First-principles data

| Formula | Space group | Functional | Remark | Bulk modulus B<sub>0</sub> [GPa] | measured |
|---|---|---|---|---|---|
| trigonal TiS<sub>2</sub> | P-3m1, No. 164 | PBE+D3(BJ) | - | 46 | bulk modulus = 45.9 GPa (by x-ray diffraction under pressure) |
| orthorhombic CoPt<sub>2</sub>Ni | Cmmm, No. 65 | EAM (force field) | not the ground state | 224 | - |